Computed values

FeV2O4 (Fd-3m) by DFT-PBE => a-axis lattice constant 8.410 Å; vs experiment: a = 8.49 Å (H1_1 (spinel type), diffraction)
beta-nickel monoaluminide by optB88-vdW => a-axis lattice constant 2.887 Å; vs experiment: a = 2.89 Å (CsCl type, phase in Cr-NiAl eutectic)
orthorhombic YF3 (Pnma) by DFT-PBEsol => a-axis lattice constant 6.330 Å, cell parameter along the b axis 6.840 Å, cell parameter along the c axis 4.370 Å; vs experiment: a = 6.353, b = 6.85, c = 4.393 Å (diffraction, on the paper's own axes)
LaAuSb2 (P4/nmm) by B3LYP => a-axis lattice constant 4.498 Å, cell parameter along the c axis 10.997 Å; vs experiment: a = 4.434, c = 10.472 Å (tetragonal ZrCuSi2 type, powder XRD)
Mg2GeSe4 (Pnma) by HSEsol => a-axis lattice constant 13.386 Å, cell parameter along the b axis 7.790 Å, cell parameter along the c axis 6.284 Å
Li2In2GeSe6 (Cc, #9) by B3LYP => a-axis lattice constant 13.146 Å, cell parameter along the b axis 7.713 Å, cell parameter along the c axis 13.066 Å, beta 109.57 °; vs experiment: a = 12.723, b = 7.453, c = 12.67 Å (single crystal, 296 K, single-crystal diffraction, on the paper's own axes)
spinel ZnGa2O4 (Fd-3m) by revPBE+D3 => a-axis lattice constant 8.399 Å; vs experiment: a = 8.37 Å (spinel)
Ca3WO6 (P21/c) by hybrid DFT (HSE06) => a-axis lattice constant 5.532 Å, cell parameter along the b axis 5.807 Å, cell parameter along the c axis 9.714 Å, beta 124.50 °; vs experiment: a = 5.54, b = 5.79 Å (powder XRD, on the paper's own axes)
aluminium nitride (AlN) by MS2 => a-axis lattice constant 3.103 Å, cell parameter along the c axis 4.974 Å; vs experiment: a = 3.112, c = 4.98 Å
rock-salt EuSe (Fm-3m) by DFT (r2SCAN) => a-axis lattice constant 6.122 Å; vs experiment: a = 6.191 Å
ThSi2-type barium digermanide by HSEsol => a-axis lattice constant 4.746 Å, cell parameter along the c axis 14.485 Å; vs experiment: a = 4.755, c = 14.731 Å (diffraction)
BaTe4O9 (C2/c, #15) by B3LYP => a-axis lattice constant 20.579 Å, cell parameter along the b axis 4.637 Å, cell parameter along the c axis 23.642 Å, beta 112.96 °